formula	space group	case	theory	remark	result	experimental value
CdI2-type HfSe2	-	2D sheet, 2-layer slab	PBE+D3(BJ)	doubtful	directionally averaged hole effective mass (harmonic mean) 0.179 m0	-
GeSi2C2Sn	P3m1, No. 156	-	SevenNet-l3i5 (machine-learned potential)	-	G_VRH 52.42 GPa; Hill Young's modulus EH 137.7 GPa; C11 179.6 GPa; C12 79.50 GPa; C13 92.74 GPa; C33 231.2 GPa	-
(11-20) RuCoAl4 surface	R-3m, No. 166	4.0 Å slab	SevenNet-l3i5 (machine-learned potential)	-	surface energy σ 1.34 J m-2	-
BaSrZrTiO6	Pmm2, No. 25	-	r²SCAN	-	calculated E_gap 2.90 eV	-
Al3InSb2As2	Cmm2, No. 35	-	GGA-PBE	-	crystal density 4.343 g/cm^3; average nearest-neighbor distance ⟨dNN⟩ 2.587 Å; unit cell dimension a 8.581 Å; b lattice parameter 8.622 Å; c lattice constant 6.089 Å; Sb–neighbour distance averaged over the 4 closest atoms 2.702 Å	-
(11-20) AlB2-type NbB2 surface	P6/mmm, No. 191	7.7 Å slab	DFT-LDA	-	work function 4.95 eV	NbB2 (P6/mmm): work function 3.65 eV (probably effective work function, thermionic emission)
Ga3Al3P2As4	Cm, No. 8	-	PET-MAD-S 1.6 (machine-learned potential)	-	ΔEf -0.56 eV per atom	-
GeSi3O8	P2/m, No. 10	-	GGA-PBE	-	unit cell dimension a 4.291 Å; b lattice parameter 2.747 Å; c lattice constant 8.607 Å	-
Sn4SSe7	Pm, No. 6	-	PET-OMAD-S+D3(BJ) (machine-learned potential)	without LO-TO splitting	highest optical phonon frequency at Γ 276 cm⁻¹	-
(11-20) Al2CS surface	P3m1, No. 156	5.2 Å slab	GGA-PBEsol	-	electron affinity χ 3.79 eV	-
ZrWS2	Pmm2, No. 25	-	PET-OMat-S (machine-learned potential)	-	bulk modulus B0 161 GPa	-
Ru2Ir	-	thin (0001)-oriented layer, ~13 Å thick ({111} of the parent cubic lattice), outermost Ru replaced by Fe	PW91	-	D(E) averaged from about 0.2 eV below to about 0.2 eV above EF 1.215 states/eV per atom; degree of spin polarisation around EF -29.66 %; maximum site-projected spin moment 2.662 μ_B	-
GaP	R-3m	neutral P vacancy, under +0.75% of biaxial strain in the (0001) plane, 28-atom cell	GGA-PBEsol	-	mean outward relaxation of the nearest neighbours around the defect -0.223 Å; maximum atomic displacement in the host lattice 0.455 Å	-
InGaO2	R3m, No. 160	2D sheet, 4-layer slab	DFT-LDA	doubtful: the gap is so narrow that the bands may be crossed or inverted	calculated smallest direct gap 0.566 eV	-
Mo2SSe3	P2/m, No. 10	2D sheet, 1 ML	LAK	doubtful: it includes the strain energy of another functional's geometry	ΔEf -0.69 eV per atom	-
As2Te3	C2/m, No. 12	2D sheet, 2-layer slab	DFT-LDA	-	E_vac − E_VBM 4.98 eV	-
(0001) MgGeO3 ilmenite surface	-	18.6 Å slab	GGA-PBE	-	average nearest-neighbor distance ⟨dNN⟩ 1.918 Å; film thickness t from the outermost nuclear positions 16.74 Å; separation of the closest pair of atoms 1.866 Å	-
(10-10) ZrRu2 surface	P63/mmc, No. 194	13.3 Å slab	GGA-PBE	doubtful: it includes the strain energy of another functional's geometry	surface energy σ 2.57 J m-2	-
(111) L12 AuCu3 surface	Pm-3m, No. 221	12.9 Å slab	GGA-PBEsol	-	average nearest-neighbor distance ⟨dNN⟩ 2.590 Å; film thickness t from the outermost nuclear positions 10.79 Å; separation of the closest pair of atoms 2.546 Å	-
(110) Ti3MoCo2 surface	Fmm2, No. 42	4.3 Å slab	GGA-PBE	-	average nearest-neighbor distance ⟨dNN⟩ 2.342 Å; film thickness t from the outermost nuclear positions 2.804 Å; separation of the closest pair of atoms 2.229 Å	-
L12 Fe3Ni	Pm-3m	(111) surface, 6.1 Å film	GGA-PBEsol	-	D(E) averaged from about 0.2 eV below to about 0.2 eV above EF 1.152 states/eV per atom; degree of spin polarisation around EF -56.97 %; maximum site-projected spin moment 2.612 μ_B	-
LiAuI4	P21/c, No. 14	2D sheet, 2-layer slab	PBE+D3(BJ)	doubtful	me* 1.55 m0	-
(010) LiSrSb surface	Pnma, No. 62	7.1 Å slab	PET-OMAD-S (machine-learned potential)	-	surface energy σ 0.68 J m-2	-
Mg2AgZn	Fm-3m, No. 225	-	PBE+D3(BJ)	-	D(E) averaged from about 0.4 eV below to about 0.4 eV above EF 0.281 states/eV per atom	-
CdZn2O3	P3m1	Al substituting for Cd, 1 in 4	PBE+D3	doubtful: it includes the strain energy of another functional's geometry	substitutional energy -4.41 eV	-
Mg2GaAl3O8	P1, No. 1	neutral gallium antisite on the aluminum site (Ga_Al) (site 2 of 3), 28 atoms per supercell, pure elements as reference	r2SCAN+D4	doubtful: it includes the strain energy of another functional's geometry	formation energy 3.44 eV	-
As2Se3	C2/m	-	r2SCAN+D3(BJ)	-	ΔEf -0.12 eV per atom	As2Se3 (P21/c): formation enthalpy -85.9 kJ/mol (at 298 K, by fluorine combustion calorimetry)
MoSeTe	P-6m2, No. 187	niobium dopant on a molybdenum site (Nb_Mo) (next to 3 Se and 3 Te), 25% Nb doping	rev-vdW-DF2	doubtful: the moment doesn't fit the electron count, so bands are partly filled on this k-mesh	total spin magnetic moment of the cell 0.562 μ_B; maximum site-projected spin moment 0.303 μ_B	-
(11-20) HfZrCN surface	R3m, No. 160	4.9 Å slab	GGA-PBEsol	doubtful	D(E) averaged from about 0.2 eV below to about 0.2 eV above EF 0.457 states/eV per atom	-
(10-10) wurtzite InSb surface	P63mc, No. 186	12.0 Å slab	PW91	doubtful: it includes the strain energy of another functional's geometry	surface energy σ 0.34 J m-2	-
EuS	Fm-3m	-	DFT-LDA	-	net magnetic moment μ 3.44 Bohr magnetons per atom	saturation moment per atom 3.45 μB
(010) SrZrGaSb surface	Amm2, No. 38	8.4 Å slab	GGA-PBE	-	average nearest-neighbor distance ⟨dNN⟩ 2.883 Å; film thickness t from the outermost nuclear positions 7.475 Å; separation of the closest pair of atoms 2.651 Å	-